DFT results

Q: What does r2SCAN+SOC give for TiGaSi in Cmcm (+1.6% uniaxial strain along [010], other dimensions held)?
A: The DOS within ~0.2 eV of EF is 0.495 states/eV per atom, the strain energy per atom is 2.114 meV per atom and the uniaxial tensile stress (negative in compression) is 2.824 GPa.

Task: estimate the PBEsol result for Ge2Sn in Imm2.
Answer: DOS within ~0.2 eV of EF 0.052 states/eV per atom

Q: What does BLYP give for Nb6MoPt in Pm-3?
A: The DOS within ~0.2 eV of EF is 1.118 states/eV per atom.

Q: What does rVV10 give for TiMoS4 in R3m (on the lattice of ZrMoS4)?
A: The DOS within ~0.2 eV of EF is 0.472 states/eV per atom.

Task: estimate the rVV10 result for H2Hg2O3 in P-3m1.
Answer: DOS within ~0.2 eV of EF 0.302 states/eV per atom, stiffness matrix element C11 83.12 GPa, stiffness matrix element C12 59.48 GPa, stiffness matrix element C13 33.89 GPa, stiffness matrix element C33 70.24 GPa and stiffness matrix element C44 -0.08 GPa

Q: What does LDA give for Ti2Al3 in P4/m?
A: The DOS within ~0.2 eV of EF is 0.607 states/eV per atom.

Task: estimate the WC result for TaWMo2 in C2/m.
Answer: DOS within ~0.2 eV of EF 0.415 states/eV per atom and ⟨vF⟩ 7.490 10⁵ m/s

Task: estimate the PBEsol+SOC result for CaRhCoP2 in I-4m2 (+4.5% shear strain between [110] and [001]).
Answer: DOS within ~0.2 eV of EF 0.608 states/eV per atom, maximum site-projected spin moment 0.676 μB and max. abs. orbital moment on a single atom 0.006 μB

Q: What does MS0 give for RuCuP in F-43m?
A: The DOS within ~0.2 eV of EF is 0.471 states/eV per atom and the ⟨vF⟩ is 6.340 10⁵ m/s.

Task: estimate the LAK result for ordered Hf0.5Zr0.5S1.5Te0.5 in P3m1 (+0.75% biaxial strain in the (0001) plane).
Answer: DOS within ~0.2 eV of EF 0.182 states/eV per atom

Q: What does MS-PBEl give for AuCuZnAl in P4mm?
A: The DOS within ~0.2 eV of EF is 0.235 states/eV per atom and the ⟨vF⟩ is 10.25 10⁵ m/s.

Q: What does optB86b-vdW give for HfPbS3Te in P3m1 (on the lattice of HfSnS3Te)?
A: The DOS within ~0.2 eV of EF is 0.490 states/eV per atom.

Q: What does r2SCAN+rVV10 give for SrNiSnN in P4/nmm (remark: doubtful)?
A: The DOS within ~0.2 eV of EF is 0.253 states/eV per atom.

Task: estimate the r²SCAN result for BaIrGe in P4/nmm (-3% biaxial strain in the (001) plane).
Answer: DOS within ~0.2 eV of EF 0.601 states/eV per atom, strain energy per atom 20.65 meV per atom and average in-plane stress (tensile positive) -3.775 GPa

Task: estimate the LDA result for Hf4N in Cmmm.
Answer: DOS within ~0.2 eV of EF 0.518 states/eV per atom

Task: estimate the LDA result for Sc4NbTe4 in C2/m.
Answer: DOS within ~0.2 eV of EF 0.830 states/eV per atom

Q: What does rSCAN give for V3Mo2Rh in P4/mmm (on the lattice of Ta3Mo2Rh)?
A: The DOS within ~0.2 eV of EF is 0.862 states/eV per atom.

Q: What does r²SCAN give for Ti2PdNiZn2In2 in P-4m2 (on the lattice of Zr2PdNiZn2In2)?
A: The DOS within ~0.2 eV of EF is 0.525 states/eV per atom.

Task: estimate the LDA result for Fe2CuAl3 in P4/mmm (+0.75% uniaxial strain along [110]).
Answer: DOS within ~0.2 eV of EF 0.823 states/eV per atom, electron spin polarization in an energy window around EF -17.78 % and maximum site-projected spin moment 0.135 μB

Q: What does LDA give for Pt2IrZn in Cmmm?
A: The DOS within ~0.2 eV of EF is 0.698 states/eV per atom and the ⟨vF⟩ is 5.401 10⁵ m/s.

Q: What does PBEsol give for Mo5Sn in Cmmm (on the lattice of Ta5Sn)?
A: The DOS within ~0.2 eV of EF is 1.074 states/eV per atom, the direction-averaged Drude plasma frequency is 3.971 eV and the mean ρ0 × λ over crystal directions is 10.44 10⁻¹⁶ Ω m².

Q: What does LDA give for AlNb2B6 in P6/mmm?
A: The DOS within ~0.2 eV of EF is 0.235 states/eV per atom.

Task: estimate the rSCAN result for BaNi2As2 in I4/mmm (on the lattice of BaRu2As2).
Answer: DOS within ~0.2 eV of EF 0.726 states/eV per atom

Q: What does mBEEF give for ScZnGaIn in Pmmm?
A: The DOS within ~0.2 eV of EF is 0.305 states/eV per atom and the ⟨vF⟩ is 8.258 10⁵ m/s.

Task: estimate the r2SCAN+SOC result for YHf2N3 in I4/mmm.
Answer: DOS within ~0.2 eV of EF 0.233 states/eV per atom

Q: What does HSE06 give for MgHfFe4 in F-43m?
A: The DOS within ~0.2 eV of EF is 0.518 states/eV per atom, the electron spin polarization in an energy window around EF is -34.94 % and the maximum site-projected spin moment is 2.780 μB.

Task: estimate the HSE06 result for Hf2Sn in I4/mcm (on the lattice of Hf2Ge).
Answer: DOS within ~0.2 eV of EF 0.272 states/eV per atom

Task: estimate the PBEsol result for HfRu2Si2 in I4/mmm.
Answer: DOS within ~0.2 eV of EF 0.364 states/eV per atom, G_Hill 83.45 GPa, Young's modulus (Voigt–Reuss–Hill average) 221.1 GPa, stiffness matrix element C11 312.9 GPa, stiffness matrix element C12 166.8 GPa and stiffness matrix element C13 148.5 GPa

Q: What does AM05 give for HfV3N2 in Amm2 (on the lattice of HfZr3N2)?
A: The DOS within ~0.2 eV of EF is 1.068 states/eV per atom, the electron spin polarization in an energy window around EF is -1.60 % and the maximum site-projected spin moment is 1.382 μB.

Q: What does PBEsol give for Ta3Mo5 in Fmmm (on the lattice of W3Mo5)?
A: The DOS within ~0.2 eV of EF is 0.472 states/eV per atom.

Q: What does PBEsol give for Ti2RuCu in Fm-3m?
A: The DOS within ~0.2 eV of EF is 0.792 states/eV per atom, the ⟨vF⟩ is 3.205 10⁵ m/s, the G_Hill is 42.93 GPa, the Young's modulus (Voigt–Reuss–Hill average) is 119.6 GPa, the stiffness matrix element C11 is 207.6 GPa and the stiffness matrix element C12 is 176.1 GPa.

Measurements on FeAl (Pm-3m) at ambient pressure find an ordered moment of 0 μB (for Fe).
Task: estimate the HSE06 result for FeAl in Imma (at 4 GPa) (remark: doubtful: the cells may differ in a second way, such as a distortion that only some of them made, so their differences needn't come from the stated change).
Answer: DOS within ~0.2 eV of EF 0.272 states/eV per atom, electron spin polarization in an energy window around EF -32.78 % and maximum site-projected spin moment 2.622 μB